DFT results

1. MnNiO<sub>2</sub> in P4/mmm, (110) face, d<sub>slab</sub> = 8.7 Å: DFT (LDA) (remark: not the ground state; doubtful) density of states within about 0.2 eV of the Fermi energy 0.830 states/eV per atom, DOS spin polarization near E<sub>F</sub> -25.77 %
2. IrAl3 in R-3m: SevenNet-l3i5 (machine-learned potential) atomic volume 15.4 Å3/atom
3. Bi<sub>4</sub>AsTe<sub>4</sub>Cl in C2/m, 2D form, 1 layer thick: PBE+D3(BJ) formation enthalpy -0.16 eV atom⁻¹
4. Mo<sub>4</sub>Se<sub>4</sub>TeS<sub>3</sub> in Cm, Sb on the Se site (Sb<sub>Se</sub>) (site 1 of 4), 1-in-8 replacement: r2SCAN+rVV10 (remark: doubtful: it includes the strain energy of another functional's geometry) ΔE<sub>sub</sub> 2.16 eV
5. AlGaPAs in R3m: DFT (LDA) atomic volume 21.0 Å3/atom
6. beta-tin Si in I41/amd, (001) surface, 10.6 Å film: DFT-PBEsol calculated electronic band gap 0.00 eV; vs measured: bulk Si (crystalline, Fd-3m): band gap = 1.1 eV
7. Ge2BiSb3Te8 in Pm, sheet, 1 layer: rev-vdW-DF2 calculated min. direct gap 0.562 eV
8. sodium niobate in R3c, (11-20) face, d<sub>slab</sub> = 8.2 Å: DFT-PBE calculated min. direct gap 2.781 eV; vs measured: bulk NaNbO3 (Pbcm): smallest direct gap = 4.45 eV (295 K, spectroscopic ellipsometry)
9. MgAu2PbSn2 in R3m, (11-20) surface, 9.2 Å film: DFT-PBEsol surface formation energy 0.71 J m-2
10. Mg<sub>2</sub>SnS<sub>3</sub> in Immm, (010) face, d<sub>slab</sub> = 5.5 Å: hybrid DFT (HSE06) ionization potential 5.23 eV
11. SrCu<sub>2</sub>N<sub>2</sub> in P2/m: DFT (r2SCAN) density of states within about 0.2 eV of the Fermi energy 0.628 states/eV per atom, G<sub>Hill</sub> 50.87 GPa, Young's modulus (Voigt–Reuss–Hill average) 126.8 GPa
12. θ-CuGa<sub>2</sub> in P4/mmm, neutral Cu-site vacancy (V<sub>Cu</sub>), 24 atoms per supercell: DFT (LDA) density of states within about 0.4 eV of the Fermi energy 0.294 states/eV per atom